First-principles data

half-Heusler MgCuSb, -0.75% biaxial strain in the (001) plane by GGA-PBEsol -> density 5.988 g/cm³, mean distance to the nearest neighbour 2.663 Å, shortest distance from Mg to its first shell of neighbours 2.663 Å, longest distance from Mg to its first shell of neighbours 2.663 Å, strain normal to the (001) plane 0.659 %
LaTiTaO6 (P312) by PET-OMat-S (machine-learned potential) -> volume 14 Å³/atom
alpha-quartz-type carbon dioxide by GW (G₀W₀@PBEsol) -> calculated band gap 9.0 eV
TaTiN2 (P-6m2) by GGA-PBE -> volume 10 Å³/atom
ordered Ga0.4Al0.6P0.4As0.6 (R3m, rhombohedral) by GFN1-xTB (tight binding) (remark: without LO-TO splitting) -> highest zone-center phonon frequency 415 cm-1
Al2PSb (R3m), -2.4% biaxial strain in the (11-20) plane by r2SCAN+D3(BJ) -> calculated band gap 0.4 eV
hafnium monosilicide (Cmmm, orthorhombic) by LDA (remark: without LO-TO splitting) -> highest zone-center phonon frequency 322 cm-1
Al3BP4 (P-43m, cubic) by LDA (remark: doubtful) -> mean electronic relative permittivity 9.565
germanium monotelluride, two-dimensional structure by GGA-PBEsol -> electron affinity 3.5 eV
RuIrSi4 (P4/mmm, tetragonal), +1% biaxial strain in the (110) plane by PET-OMat-S (machine-learned potential) (remark: doubtful: it relaxed to a cell whose proportions differ from the given one's by over 8%) -> volume 16 Å³/atom
FeCo9 (Amm2) by LDA -> density of states within about 0.2 eV of the Fermi level 1.045 states/eV per atom, spin polarisation near the Fermi level -51.27 %, largest spin moment on one atom 2.313 μB
ordered PtSe1.5Te0.5 (P-3m1, trigonal), -2% biaxial strain in the (0001) plane by LDA -> calculated band gap 0.0 eV
Pd5TlAs (P4/mmm), +2% uniaxial strain along [100], other dimensions held by SCAN -> density of states within about 0.2 eV of the Fermi level 0.162 states/eV per atom
InAlNSb (R3m) by r²SCAN -> calculated band gap 0.0 eV
MnPd (P63/mmc) by MACE-MPA-0 (machine-learned potential) (remark: not the ground state) -> formation energy -0.1 eV/atom
NaLaTa2O6 (P4/mmm) by PET-OMAD-S (machine-learned potential) -> volume 13 Å³/atom
ZrSn3S8 (R-3m, rhombohedral) by GGA-PBE -> hole mass (harmonic mean over directions) 0.990 m_e
Li2RhPtGa4 (R-3m, rhombohedral) by GGA-PBE -> density of states within about 0.2 eV of the Fermi level 0.332 states/eV per atom
InGaP2 (P3m1), P3m1 order with 50% unlike pairs by r²SCAN (remark: doubtful: it includes the strain energy of another functional's geometry) -> energy relative to the P3m1 order with 25% unlike pairs 0.448 meV/atom
AuNi3 (Pmmm, orthorhombic) by revTPSS -> density of states within about 0.2 eV of the Fermi level 1.264 states/eV per atom, mean Fermi velocity 2.339 10⁵ m/s, spin polarisation near the Fermi level -73.40 %, largest spin moment on one atom 0.632 μB
baddeleyite-type hafnium dioxide by r²SCAN -> calculated smallest direct gap 4.666 eV; vs measured: smallest direct gap = 5.61 eV (monoclinic, powder, 300 K, diffuse reflectance)
CrAuZn2 (P4/mmm) by PET-OMat-S (machine-learned potential) (remark: not the ground state) -> formation energy 0.0 eV/atom
luzonite-type In0.75Ga0.25As (P-43m, cubic) by HSE06 -> calculated smallest direct gap 0.800 eV; vs measured: In0.75Ga0.25As (alloy, F-43m): band gap = 0.57 eV (13 K, photoluminescence)
AuSe2NbO7 (Cmcm), on the lattice of AgSe2NbO7 by B3LYP -> calculated band gap 2.2 eV